## ordered Ge0.5Sn0.5O2 (C2), at 7.5 GPa
GLLB-SC results
calculated band gap: 3.66 eV

## Ni7Mn (R-3m), on the lattice of MnPd7
PBEsol+DMFT results
calculated band gap: 0.00 eV

## C6H9FO4 (P212121), at 2 GPa
revM06 results
calculated band gap: 8.01 eV

## Pt4VSSe9 (P3m1)
HSE12s results
calculated band gap: 0.00 eV

## platinum disulphide (PtS2) (P63mc), on the lattice of PbS2
rev-vdW-DF2 results
calculated band gap: 0.51 eV
expt.: unstrained PtS2 (P-3m1): band gap = 0.95 eV (layer-type structure)

## LaLuO3 (P3m1), +0.8% biaxial strain in the (11-20) plane
vdW-DF-C09 results
calculated band gap: 3.98 eV
expt.: unstrained LaLuO3 (perovskite, Pnma): optical gap = 5.6 eV

## Au3Sc3S3Te2Se (Cm), on the lattice of Au3In3S3Te2Se
hybrid DFT (HSE06) results
calculated band gap: 0.16 eV

## AlIn2PAs2 (P3m1), at 1.5 GPa
optB88-vdW results
calculated band gap: 0.58 eV

## AlY4Sb5 (I4/m)
mBEEF results
calculated band gap: 0.00 eV

## NiPt4Fe5 (Pmmm)
r2SCAN+rVV10 results
calculated band gap: 0.00 eV

## Cu5Ni (Cmmm), at 5 GPa
hybrid DFT (HSE06) results
calculated band gap: 0.00 eV

## Mg2SbN3 (C2/c)
DFT-PBEsol results
calculated band gap: 1.33 eV

## Ga4NiCo2Ir (R-3m)
hybrid DFT (HSE06) results
calculated band gap: 0.00 eV

## ordered Ag4Al1.5Ga1.5 (Pm), Pm order with 58% unlike pairs
HSE12s results
calculated band gap: 0.00 eV

## Al2Ir2La (I4/mmm)
SOGGA results
calculated band gap: 0.00 eV

## caesium lead bromide (CsPbBr3) (R-3c)
hybrid DFT (HSE06) results
calculated band gap: 2.66 eV

## Ir3Ca2As4 (P4mm), -1.5% uniaxial strain along [001]
DFT (LDA) results
calculated band gap: 0.00 eV

## Au4TeO5 (I4mm)
DFT-PBEsol results
calculated band gap: 0.00 eV

## silver aluminum ditelluride (AgAlTe2) (Fdd2)
HSE12 results
calculated band gap: 2.35 eV
expt.: AgAlTe2 (I-42d): band gap = 2.27 eV (300 K, room-temperature measurement quoted from Tell et al.)

## TlPS3 (Immm)
hybrid DFT (HSE06) results
calculated band gap: 2.89 eV

## CoRh4Zr5 (P4/mmm)
TASK results
calculated band gap: 0.00 eV

## InS (Pnnm)
DFT (r2SCAN) results
calculated band gap: 1.79 eV
expt.: band gap = 1.9 eV (orthorhombic)

## Na2AgAuTe2 (Pmmn)
HSE03 results
calculated band gap: 0.31 eV

## ordered Ga0.25Al0.75P (Pmm2)
GW (G0W0@r2SCAN) results
calculated band gap: 2.48 eV